First-principles data

## delta-AuSn (P6₃/mmc, no. 194)
r²SCAN results
formation energy per atom: -0.13 eV per atom
measured: formation enthalpy -0.16 eV/atom (nickel arsenide structure)

## ordered Mg₀.₅Cd₀.₅GeAs₂ (I4̄, no. 82)
r²SCAN results
magnetization M: 0.00 μB/atom

## SrAg₂₆F₂₇(1 0 0) slab (Fm3̄m, no. 225)
r²SCAN results
γ_surf: 0.38 J/m^2

## dirubidium rhodizonate (C2/m, no. 12)
r²SCAN results
mean atomic volume: 14.0 Å3/atom
measured: volume 13.95 Å³/atom (223 K, diffraction)

## W2B (I4/mcm)
r²SCAN results
modulus of elasticity in shear: 168 GPa
elastic modulus: 435 GPa

## LiAg₁₄In (I4/mmm, no. 139)
r²SCAN results
mean atomic volume: 17.4 Å3/atom

## FeAlSi (I4mm, no. 107)
r²SCAN results
theoretical density: 5.08 g/cm^3
energy relative to the most stable decomposition products: 38 meV atom⁻¹
atomisation energy per atom: 4.55 eV per atom
DOS at the Fermi level: 0.18 per eV per atom

## BaMgO₂ (R3̄m, no. 166)
a learned potential, harmonic, on a structure that the potential relaxed and DFT didn't results
lowest Γ-point optical phonon frequency from a machine-learned potential (negative if imaginary): 113 cm-1
MLIP highest zone-center phonon frequency without the non-analytical correction: 488 cm-1
lowest phonon frequency at cell-doubling wavevectors from a machine-learning potential (negative if imaginary): -19 cm-1
wavenumber of the largest imaginary mode from a machine-learned force field (written as negative, 0 if absent): -19 cm-1
MLIP maximum phonon frequency: 582 cm-1

## Y2SnTe (P4/mmm)
r²SCAN+rVV10 results
mean atomic volume: 29.5 Å3/atom

## Ag₁₆Zn₈WSi₇O₃₂ (P1, no. 1)
r²SCANh results
formation energy per atom: -1.57 eV per atom

## Ca₂Ga₂Se₂S₃ (P1, no. 1)
HSE06 results
mean atomic volume: 25.2 Å3/atom

## Ga₂Al₂GeO₈(2 0 1̄) slab (C2/m, no. 12)
r²SCAN results
ionization energy: 8.24 eV